Computed values

LDA run on Pd4PtFe5 (Cmmm) finished: DOS within ~0.2 eV of E_F = 0.658 states/eV per atom, spin polarisation near the Fermi level = -54.73 %, largest on-site spin moment = 2.912 Bohr magnetons
WC run on ZnFe6Si (P-6m2) finished: DOS within ~0.2 eV of E_F = 0.868 states/eV per atom, spin polarisation near the Fermi level = 3.05 %, largest on-site spin moment = 2.141 Bohr magnetons
HSE06 run on Sn3Cu7 (C2/m), lattice fixed to that of Ni7Sn3 finished: DOS within ~0.2 eV of E_F = 0.213 states/eV per atom
r²SCAN run on Sn2Cd2STe3 (P4mm), lattice fixed to that of Pb2Sn2STe3 finished: DOS within ~0.2 eV of E_F = 0.188 states/eV per atom
BEEF-vdW run on La4SnSbTe2 (P2/m) finished: DOS within ~0.2 eV of E_F = 0.399 states/eV per atom
LDA run on NiPdSi (P4/nmm), lattice fixed to that of PdNiGe finished: DOS within ~0.2 eV of E_F = 0.151 states/eV per atom
PBEsol run on NiPdCo2Ru4 (Amm2), lattice fixed to that of Fe4Co2PdNi finished: DOS within ~0.2 eV of E_F = 1.297 states/eV per atom, spin polarisation near the Fermi level = -5.54 %, largest on-site spin moment = 0.819 Bohr magnetons
LDA run on SnTi3 (Pm-3m), +2.4% biaxial strain parallel to (110), zero out-of-plane strain finished: DOS within ~0.2 eV of E_F = 1.499 states/eV per atom, mean Fermi speed = 1.839 10⁵ m/s, strain energy = 17.85 meV atom⁻¹, average in-plane stress (σ_xx + σ_yy)/2 (tensile > 0) = 6.589 GPa
optB86b-vdW run on NbHfN (P4/nmm) finished: DOS within ~0.2 eV of E_F = 0.526 states/eV per atom
PBEsol run on WNb5 (P4/mmm) finished: DOS within ~0.2 eV of E_F = 1.175 states/eV per atom
PBEsol+SOC run on ZrPt2Ni (I4/mmm) finished: DOS within ~0.2 eV of E_F = 0.546 states/eV per atom
r²SCAN run on TaFeLaBaO6 (Cm) finished: DOS within ~0.2 eV of E_F = 0.370 states/eV per atom, spin polarisation near the Fermi level = -100 %, largest on-site spin moment = 3.690 Bohr magnetons
LDA run on Zn8Pt (I4/mmm), lattice fixed to that of PtPd8 finished: DOS within ~0.2 eV of E_F = 0.318 states/eV per atom
HLE17 run on Ti4Co (Ibam) finished: DOS within ~0.2 eV of E_F = 1.450 states/eV per atom
HSE06 run on MgZr3C (Pm-3m) finished: DOS within ~0.2 eV of E_F = 0.372 states/eV per atom
MS1 run on V3Cr3Ge2 (R32) finished: DOS within ~0.2 eV of E_F = 0.496 states/eV per atom
LDA run on CoSc2Mg2 (I4/mmm) finished: DOS within ~0.2 eV of E_F = 0.695 states/eV per atom, spin polarisation near the Fermi level = -3.33 %, largest on-site spin moment = 0.423 Bohr magnetons
HISS run on Co3Pt2Mn (C2/m) finished: DOS within ~0.2 eV of E_F = 0.215 states/eV per atom, spin polarisation near the Fermi level = -15.90 %, largest on-site spin moment = 4.143 Bohr magnetons
LDA run on Al3TaTi2 (Cmmm) finished: DOS within ~0.2 eV of E_F = 0.687 states/eV per atom
MS1 run on diiron silicide (P-3m1), +1% (0001) biaxial strain (remark: doubtful) finished: DOS within ~0.2 eV of E_F = 0.255 states/eV per atom, spin polarisation near the Fermi level = 96.22 %, largest on-site spin moment = 2.664 Bohr magnetons
LDA run on FeAl (Pm-3m) finished: DOS within ~0.2 eV of E_F = 1.141 states/eV per atom, mean Fermi speed = 3.213 10⁵ m/s, spin polarisation near the Fermi level = -54.23 %, largest on-site spin moment = 0.606 Bohr magnetons; vs measured: ordered moment = 0 μB (for Fe)
r²SCAN run on Sn4CuAu2 (R-3m) finished: DOS within ~0.2 eV of E_F = 0.387 states/eV per atom
r²SCAN run on Au4Li3 (Immm) finished: DOS within ~0.2 eV of E_F = 0.229 states/eV per atom
HSE06 run on PdAg2Sr (Cmcm) finished: DOS within ~0.2 eV of E_F = 0.264 states/eV per atom